How well do first-principles methods describe Cs2Ga2Se5 (C2/c)?

Band gap
- calculated, GGA-PBE: 2.03 eV
- measured: 2.08 eV (monoclinic, one-dimensional chains with diselenide units, powder, UV/vis diffuse reflectance)